{"formula": "V3Mn2Fe", "sg": "P4/mmm", "xc": "PBEsol", "net magnetic moment μ [μB/atom]": 0.1}
{"formula": "MoHgInF6", "sg": "P312", "xc": "optB86b-vdW+U+SOC", "net magnetic moment μ [μB/atom]": 0.1}
{"formula": "WRuCoNi", "sg": "Pmmm", "case": "biaxially strained by +3% in the (001) plane", "xc": "OFR2", "net magnetic moment μ [μB/atom]": 0.2}
{"formula": "MnRu2Bi", "sg": "Fm-3m", "xc": "OFR2", "net magnetic moment μ [μB/atom]": 1.0}
{"formula": "BaMnGe", "sg": "P4/nmm", "case": "biaxially strained by -2% in the (100) plane", "xc": "r2SCAN", "net magnetic moment μ [μB/atom]": 1.3}
{"formula": "CoAl4", "sg": "R-3m", "xc": "HSE06", "remark": "doubtful: the run may have ended in a false, metastable or unconverged electronic or spin state", "net magnetic moment μ [μB/atom]": 0.3}
{"formula": "CrSe2 (chromium diselenide)", "sg": "Pa-3", "case": "same cell size and shape as CrS2", "xc": "PBEsol", "net magnetic moment μ [μB/atom]": 0.7}
{"formula": "L21 VFe2Si", "case": "P = 7.5 GPa", "xc": "r2SCAN+rVV10", "net magnetic moment μ [μB/atom]": 0.2}
{"formula": "AgMn2TlTe4", "sg": "I-42m", "xc": "HISS", "net magnetic moment μ [μB/atom]": 0.0}
{"formula": "CrSBr", "sg": "Pmmn", "experimental value": "saturation moment per atom = 0.9167 μB (orthorhombic layered van der Waals, single crystal, in a saturating field, magnetization)", "xc": "LDA+U", "net magnetic moment μ [μB/atom]": 1.0}
{"formula": "Mo3ZrSe8", "sg": "P-3m1", "case": "same cell size and shape as Hf3ZrSe8", "xc": "HSE06", "net magnetic moment μ [μB/atom]": 0.5}
{"formula": "Zr3Ir6FeCo2", "sg": "C2/m", "xc": "HSE06", "remark": "not the ground state; doubtful: the cell isn't fully relaxed", "net magnetic moment μ [μB/atom]": 0.8}